* BaTa$_2$O$_3$(AsO$_4$)$_2$ (R-3m, no. 166): DFT (r2SCAN) ΔH$_f$ -2.44 eV per atom
* NbFeP (Pnma, no. 62): DFT (r2SCAN) volume 12.6 Å3/atom
* YOF (P21/c): r2SCAN+D4 ΔH$_f$ -4.24 eV per atom [measured: YOF (R-3m): formation enthalpy -1235 kJ/mol, or -4.266 eV/atom (powder, 298 K, oxide melt drop solution calorimetry)]
* Cu$_3$TaTe$_2$Se$_2$ (Cmm2, no. 35): r2SCAN+D4 mass per unit volume 6.75 g/cm³
* TlPb2Se6 (I4/mcm): r2SCAN+rVV10 magnetization M 0.00 μ_B/atom
* GaSb, doped with 10^19.15 cm⁻³ Zn, grown at 500 °C with anion share 0.7 and 10^−1 bar of hydrogen, annealed at 400 °C: VASP (PBEsol with hybrid band edges) (remark: in holes, at the solubility limit) log10 of the doping limit per cubic centimeter 20.20
* (0001)-oriented SrBi$_2$O$_6$ surface (P-31m, no. 162): r2SCAN+rVV10 VBM depth below vacuum (semi-local functional) 5.75 eV, electron affinity E$_{ea}$ calculated with a semilocal XC functional 3.97 eV
* Te in 1.9 µm of silicon, doped to 2e14 cm⁻³: VASP (PBE, full mesh) log10 of the dark current density -16.7 A/cm²
* Eu$_2$O$_2$I (P-3m1, no. 164): DFT (r2SCAN) volume 21.9 Å3/atom
* InP on +0.25%-strained Ga$_3$InAs$_4$ (cation first, with Si–Si pairs): VASP (LAK) (remark: positive if it keeps its carrier in the second material) valence band offset (VBO) 0.872 eV, offset between the conduction band minima -0.102 eV
* Ta$_2$Pt$_3$Se$_8$ (Pbam, no. 55): the study of doping limits (r2SCAN, against HSE06's band edges) p-type Fermi level limit above E$_v$ -0.24 eV, n-type pinning energy below the CBM -0.53 eV
* YSn$_2$ (Cmcm, no. 63): DFT-PBE mass per unit volume 6.80 g/cm³, energy relative to competing phases -15 meV atom⁻¹, cohesive energy (E$_{coh}$) 4.12 eV per atom, D(E$_F$) 0.45 per eV per atom
* Be in GaN: VASP (PBE+U) hole capture barrier ΔE$_b$ 0.0176 eV, log10(h⁺ capture coeff.) -4.56 cm³/s
* MgAuAs (F-43m): DFT (r2SCAN) magnetization M 0.00 μ_B/atom
* Nd$_2$Ta$_2$O$_7$Cl$_2$ (C2/m, no. 12): DFT (r2SCAN) (remark: no self-trapped carrier was found) electron self-trapping energy 0.00 eV
* TbCoGe$_2$ (Cmcm, no. 63): DFT (r2SCAN) mass per unit volume 8.61 g/cm³, energy relative to competing phases -3 meV atom⁻¹, D(E$_F$) 0.43 per eV per atom